First-principles data

Task: estimate the PET-OMat-S (machine-learned potential) result for Al2Ho (Fd-3m) (remark: not the ground state).
Answer: V/N 20.1 A^3/atom

Q: What does WC give for CsY2TlS4 (P-6m2)?
A: The hole effective mass mh* harmonically averaged over directions is 0.630 m_0.

Q: What does GGA-PBEsol give for NiAgI4 (C2)?
A: The E_form is -0.25 eV atom⁻¹.

Q: What does PET-MAD-S 1.6 (machine-learned potential) give for W2Ba3N6 (I4/mmm) (remark: without LO-TO splitting)?
A: The ω_max(Γ) is 858 cm-1.

Q: What does HSE give for zinc-blende CdS?
A: The a is 5.886 angstrom, the mass density is 4.707 g/cm3, the mean nearest-neighbor separation is 2.549 angstrom, the min. Cd–1NN distance is 2.549 angstrom and the longest Cd bond length in the first coordination shell is 2.549 angstrom.
In experiments on CdS (F-43m), a = 5.82 Å (zincblende, synthetic) and the density is 4.82 g/cm³ (cubic).

Task: estimate the LDA result for SrKAs (P4/nmm).
Answer: E_form -0.79 eV atom⁻¹

Q: What does r²SCAN give for Ag7Ga (Fmmm)?
A: The V/N is 17.1 A^3/atom.

Task: estimate the r²SCAN result for In5ReCe (P4/mmm).
Answer: reflectance at 589 nm 52.25 %, RI at 589 nm 3.096, imaginary part of the refractive index at 589 nm 3.026, RI at 193 nm 1.152 and imaginary part of the refractive index at 193 nm 2.559

Q: What does PET-OMat-S (machine-learned potential) give for HfPbN2 (P4/nmm)?
A: The V/N is 16.4 A^3/atom.

Q: What does rev-vdW-DF2 give for HBr (P63/mmc)?
A: The V/N is 17.7 A^3/atom.
Experiment gives HBr (Cmc21) a volume of 23.36 Å³/atom (diffraction).

Q: What does r²SCAN give for V3CuO8 (C2/m) (-0.5% biaxial strain in the (010) plane)?
A: The a is 8.193 angstrom, the lattice constant b is 5.574 angstrom, the unit-cell parameter c is 6.328 angstrom, the mass density is 3.967 g/cm3, the mean nearest-neighbor separation is 1.732 angstrom and the min. Cu–1NN distance is 1.877 angstrom.

Task: estimate the PET-MAD-S 1.6+D3(BJ) (machine-learned potential) result for AlGa7Te2Se6 (P3m1).
Answer: E_form -0.62 eV atom⁻¹

Q: What does HSE06+D3 give for Sb2O3 (C2/m)?
A: The median optical transition energy is 6.472 eV.

Q: What does HSE give for Li5NBr2 (Immm) (remark: doubtful)?
A: The hole effective mass mh* harmonically averaged over directions is 4.859 m_0.

Task: estimate the GGA-PBEsol result for AlGaCo2Ir2Hf2 (P-4m2) (-2.4% biaxial strain in the (001) plane, other dimensions held).
Answer: DOS near EF (about ±0.2 eV) 0.473 states/eV per atom, degree of spin polarisation around EF 13.93 %, largest on-site spin moment 0.775 Bohr magnetons and mean in-plane stress σ∥ (positive = tensile) -11.74 GPa

Q: What does PET-OMat-S (machine-learned potential) give for orthorhombic Al6Mn (-0.8% uniaxial strain along [010])?
A: The energy difference ΔE with respect to the unstrained lattice is 0.471 meV/atom and the axial stress under uniaxial loading (tensile positive) is -1.209 GPa.

Task: estimate the LDA result for CrMo2W2C5 (Amm2) (-1.5% biaxial strain in the (001) plane).
Answer: DOS near EF (about ±0.2 eV) 0.212 states/eV per atom

Q: What does r²SCAN+SOC give for GdNiO2 (P4/mmm) (at 12 GPa)?
A: The magnetization M is 1.97 μB per atom.

Task: estimate the r²SCAN+SOC result for Cr7V (I4/mmm) (at 6 GPa).
Answer: V/N 11.3 A^3/atom

Task: estimate the WC result for Zn3Nb4 (P6/mmm).
Answer: DOS near EF (about ±0.2 eV) 0.547 states/eV per atom

Q: What does HSE give for Sn2NbTaY2 (P-4m2) (+3% shear strain between [110] and [001])?
A: The calculated bandgap is 0.00 eV.

Task: estimate the GGA-PBEsol result for RhSrO6Cl (P312) (remark: doubtful: two programs disagree under PBEsol).
Answer: V/N 12.6 A^3/atom

Q: What does HSE give for Pb2Si3O8 (C2/m)?
A: The V/N is 13.7 A^3/atom.

Task: estimate the r²SCAN result for TlKBr2 (R-3m) (on the lattice of KTlI2).
Answer: VRH shear modulus G 4.85 GPa, VRH Young's modulus 11.40 GPa, single-crystal elastic constant C11 12.23 GPa, single-crystal elastic constant C12 2.55 GPa and single-crystal elastic constant C13 2.57 GPa

Q: What does GGA-PBEsol give for SrV10O15 (Cmce) (+2% uniaxial strain along [010])?
A: The V/N is 9.8 A^3/atom.
In the lab, unstrained SrV10O15 (Cmce) shows a volume of 10.29 Å³/atom (diffraction).

Q: What does GGA-PBEsol give for Cu5Au4Co (P3m1)?
A: The V/N is 14.1 A^3/atom.

Task: estimate the HSE result for TaCs3Se3Te (Cmc21) (on the lattice of Rb3TaSe3Te).
Answer: calculated minimum vertical band gap 2.849 eV

Task: estimate the BEEF-vdW result for FeMn (Pmma) (remark: doubtful).
Answer: E_form 0.07 eV atom⁻¹

Task: estimate the r²SCAN+D3(BJ) result for C16H6S6 (C2/c) (at 1 GPa).
Answer: V/N 11.8 A^3/atom
When C16H6S6 (C2/c) at ambient pressure is measured, the volume is 12.73 Å³/atom (160 K, diffraction).

Task: estimate the r²SCAN result for GaPdV6 (Pm-3).
Answer: calculated bandgap 0.00 eV

Q: What does r²SCAN give for YNa2KCl6 (R3) (-1.5% biaxial strain in the (0001) plane)?
A: The V/N is 27.5 A^3/atom.

Task: estimate the rev-vdW-DF2 result for PbI4 (I-42m).
Answer: V/N 45.0 A^3/atom